First-principles data

Zr3Pt3Sb4 (I-43d) was studied in HSEsol, where its ΔE_f equals -1.03 eV per atom.

Within r2SCAN+rVV10, orthorhombic As2GaK2Li (Ibam, no. 72) is found to have a D_calc of 3.44 g/cc, an energy relative to competing phases of 11 meV per atom and a crystal binding energy relative to isolated atoms of 2.82 eV per atom.

Within DFT-r2SCAN, tetragonal Ir3Ni4 (I4/mmm, no. 139) is found to have an average volume per atom of 12.3 Å³/atom.

Experimentally, NiZr (Cmcm) has a formation enthalpy of -97.1 kJ/mol (powder, calorimetry). B33 NiZr was studied in r2SCAN+rVV10, where its ΔE_f equals -0.45 eV per atom.

rhombohedral N3ScW (R3c, no. 161) was studied in DFT-HSE06, where its calculated band gap E_g equals 2.45 eV.

Within r2SCAN+rVV10, rhombohedral Ca4LaTe5 (R-3m, no. 166) is found to have a G of 28 GPa and an E-modulus of 69 GPa.

Within r2SCAN+rVV10, rhombohedral CsNdTe2 (R-3m, no. 166) (remark: 4f moments left out) is found to have a magnetic moment per atom of 0.00 μB per atom.

hexagonal CaIn3 (P6_3/mmc, no. 194) was studied in r2SCAN+rVV10, where its D_calc equals 6.29 g/cc, its energy relative to competing phases equals 40 meV per atom, its crystal binding energy relative to isolated atoms equals 2.95 eV per atom and its total density of states (TDOS) at E_F equals 0.37 per eV per atom.